Computed values

- InSb (indium antimonide), Mg dopant on an In site, 1 in 16: LDA (remark: doubtful: it includes the strain energy of another functional's geometry) ΔE_sub -0.04 eV
- BaTiSO2 in P4/mmm: MACE-MPA-0 (machine-learned potential) (remark: doubtful: the cell and its end members may not have kept one structure) mixing energy relative to BaTiO3 and BaTiS3 in the Pm-3m structure 196.4 meV per atom
- GeSiO4 in Cmmm, neutral O vacancy (next to 1 Ge and 2 Si), under +1.6% of biaxial strain in the (001) plane ({001} on the underlying tetragonal axes), 24-atom cell, from the pure elements: SevenNet-0 (machine-learned potential) formation energy E_f 4.54 eV
- α-tin monoxide, 2D form, 1 layer: PBE+D3(BJ) conduction band minimum below the vacuum level 2.37 eV [measured: SnO (P4/nmm): electron affinity = 3.8 eV (printed film about 4 nm thick, UPS)]
- monoclinic gallium oxide: vdW-DF2 calculated band gap Eg 2.22 eV [measured: band gap = 4.8 eV]
- PbBr2 in Cmce, sheet, 4 layers: HSE06@PBE calculated band gap Eg 3.36 eV [measured: bulk PbBr2 (Pnma): optical gap = 3.93 eV (8 K, two-photon excitation spectroscopy)]
- Zr2Ti3N5 in C2/m, neutral Zr-site vacancy, 30-atom cell: PBEsol electronic DOS in a window of about ±0.4 eV centered on the Fermi energy 0.320 states/eV per atom
- Y2AlIn5 in I4/mmm: r2SCAN compression modulus 62 GPa
- MoSeTe in P-6m2, neutral Mo-site vacancy (next to 6 Se), 24-atom cell: rev-vdW-DF2 average outward breathing displacement of the defect's nearest neighbours 0.017 Å, maximum host-atom displacement Δr_max 0.043 Å
- In2O3 (indium oxide) in C2/m, (110) face, 6.4 Å film: LAK (remark: doubtful: it includes the strain energy of another functional's geometry) surface energy per unit area 1.02 J/m^2
- vacancy-ordered double perovskite potassium hexachlorohafnate: r2SCAN formation energy per atom -2.25 eV per atom [measured: formation enthalpy = -1957 kJ/mol, or -2.254 eV/atom (298 K)]
- PtCuSn2 in Pnnm: PET-OMat-S (machine-learned potential) lowest zone-center optical phonon frequency (negative if imaginary) 45.29 1/cm
- 2H-molybdenum ditelluride in P63/mmc, 2D form, 3 layers: rVV10 calculated band gap Eg 0.81 eV [measured: MoTe2 (P63/mmc): optical gap = 1.1 eV (nanostructure, 1 layer, absorption spectrum)]
- TiWTaC3 in Pm, neutral Ti-site vacancy (site 1 of 2), 24-atom cell: PBEsol electronic DOS in a window of about ±0.4 eV centered on the Fermi energy 0.294 states/eV per atom
- Ag3In4 in Amm2: PET-OMat-S (machine-learned potential) compression modulus 47 GPa
- Pd2As in P-62m: r2SCAN average volume per atom 15.7 Å3/atom [measured: Pd2As (Cmc21): volume = 14.98 Å³/atom (diffraction)]